Computed values

NiCoF2Cl2 (Cmmm, #65) by LDA → mean atomic volume 13.4 Å^3/atom
B1 silver chloride by GGA-PBEsol (remark: without LO-TO splitting) → highest-frequency Γ mode without LO–TO splitting 117 cm⁻¹; vs lab value: highest zone-centre phonon = 119 cm⁻¹ (25 K, far-infrared reflection)
ScGe2SbSe5, sheet, strained -3% along both in-plane axes by HSE → computed energy gap 0.63 eV
Cu2FeSSe2 (P3m1, #156), +2% strain along [11-20], no Poisson relaxation by GGA-PBEsol → net magnetization 0.30 μ_B/atom
ordered Mg0.5Cd0.5Te (P-4m2, #115), ε_[001] = -2.4%, uniaxial by GGA-PBEsol → ⟨ε_⊥⟩ 0.966 %
SmPtSi3 (I4mm), -1% biaxial strain in the (001) plane by SevenNet-l3i5 (machine-learned potential) → mean atomic volume 17.8 Å^3/atom
ordered MoSe0.25Te1.75 (Pm, #6), -1.5% equibiaxial strain in (001) by LDA (remark: doubtful) → m_h* (harmonic average over directions) 0.801 mₑ
Mn2SSe (P4mm), +0.5% biaxial strain in the (001) plane by LDA → highest spin magnetic moment among all atomic sites 3.675 μ_B
ordered PbS0.25Se0.75 (I4/mmm, #139) by SCAN → m_h* (harmonic average over directions) 0.106 mₑ
BaSrGe6 (Fm-3m) by PET-MAD-S 1.6 (machine-learned potential) → E_form -0.02 eV atom⁻¹
Mg3CuO4 (Pm-3m) by CHGNet 0.3.0 (machine-learned potential) → speed of sound (longitudinal, polycrystalline) 7.304 km s⁻¹, transverse elastic wave velocity in the polycrystal 3.896 km s⁻¹, θ_D from elastic constants 609.9 K
GeSi2O6 (C222, #21), ε_[100] = -0.5%, uniaxial by MACE-MPA-0 (machine-learned potential) → mean atomic volume 14.8 Å^3/atom
cubic antiperovskite Ni3ZnN by GGA-PBE → mean atomic volume 10.7 Å^3/atom
Pt2CdZn (P4/mmm) by LDA → mean density of states in a window of roughly ±0.2 eV centred on E_F 0.227 states/eV per atom, average electron speed at the Fermi level 10.62 10⁵ m/s
ordered Sn0.5Si0.5S0.5Se1.5 (P3m1, #156) by r2SCAN+rVV10 (remark: doubtful: it includes the strain energy of another functional's geometry) → E_form -0.39 eV atom⁻¹
Li2HgFeF7 (Imma, #74) by PBE+U → net magnetization 0.00 μ_B/atom
ScPt (Pm-3m), on the lattice of ScRu by r²SCAN → average electron speed at the Fermi level 8.515 10⁵ m/s
H4MnO2Br2 (C2/m, #12), ε_[010] = +2%, uniaxial by GGA-PBEsol (remark: not the ground state) → computed energy gap 1.48 eV
YSc3AlN5 (Cm, #8) by GGA-PBEsol → mean atomic volume 11.3 Å^3/atom
SnZrO3 (Pm-3m) by GGA-PBEsol → mean atomic volume 14.1 Å^3/atom
ordered Zr0.75Hf0.25O2 (P4/mmm, #123), at 3 gigapascals by HSE06@PBE → computed energy gap 5.41 eV
Bi3SbPO4Cl (Cm, #8), +2.4% biaxial strain in (001), no Poisson relaxation by CHGNet 0.3.0 (machine-learned potential) → energy relative to the unstrained structure 7.673 meV atom⁻¹, half-trace of the in-plane stress tensor (compression negative) 1.989 GPa
Ti2CSn MAX phase (P6_3/mmc, #194) by r²SCAN → cell length a 3.170 Å, c-axis lattice parameter 13.71 Å, calculated density 6.304 g/cm^3, ⟨d_NN⟩ 2.344 Å, smallest first-neighbour distance of titanium 2.142 Å, maximum first-shell bond length around titanium 2.142 Å; vs lab value: a = 3.16, c = 13.68 Å, density = 6.36 g/cm³ (211 MAX phase, theoretical density from lattice parameters)
Li2BiSbF12 (P-1, #2) by PET-MAD-S 1.6 (machine-learned potential) (remark: without LO-TO splitting) → highest-frequency Γ mode without LO–TO splitting 653 cm⁻¹
Hg2ZnS2Se (P3m1, #156), ε_[1-100] = -3%, uniaxial by r2SCANh+D4 (remark: doubtful: the step to a band edge, which was taken from another method's bands, may not hold here) → computed energy gap 0.20 eV
Ga3AlN4 (Pm), +2.4% uniaxial strain along [010] by GW (G0W0 from PBE) → computed minimum direct band gap 3.543 eV; vs lab value: Ga3AlN4 (alloy, P63mc): band gap = 3.95 eV (film, 106 nm, 300 K, spectroscopic ellipsometry)
ordered Mg0.75Zn0.25O (Pm-3m, #221), -1.6% equibiaxial strain in (001) by PET-MAD-S 1.6 (machine-learned potential) → energy relative to the unstrained structure 5.056 meV atom⁻¹, half-trace of the in-plane stress tensor (compression negative) -5.631 GPa
H2HgSnO4 (Pmc2_1, #26), -1% equibiaxial strain in (001) by SevenNet-0 (machine-learned potential) → mean atomic volume 11.4 Å^3/atom
MnCo3 (R-3m, #166), -0.5% equibiaxial strain in (0001) by GGA-PBEsol → cell length a 7.872 Å, c-axis lattice parameter 2.444 Å, calculated density 8.801 g/cm^3, ⟨d_NN⟩ 2.414 Å, smallest first-neighbour distance of cobalt 2.414 Å, maximum first-shell bond length around cobalt 2.444 Å
Sr2BiTaO6 (Amm2, #38) by LDA → mean atomic volume 16.0 Å^3/atom
ordered Ge0.5Si0.5O2 (Cmmm, #65), -1% equibiaxial strain in (100) by GGA-PBEsol (remark: without LO-TO splitting) → highest-frequency Γ mode without LO–TO splitting 894 cm⁻¹
CoNiIn (P3m1, #156), +1% equibiaxial strain in (0001) by LDA → computed energy gap 0.00 eV